spinel Yb2CdS4 | r²SCANh | spin magnetic moment μ_S on the ytterbium atom: 0.93 μB
pyrochlore ytterbium titanate | HSE06+D3 | spin magnetic moment μ_S on the ytterbium atom: 0.97 μB; vs experiment: ordered moment 0.95 μB (for Yb, at 0.06 K, by neutron diffraction, on a powder)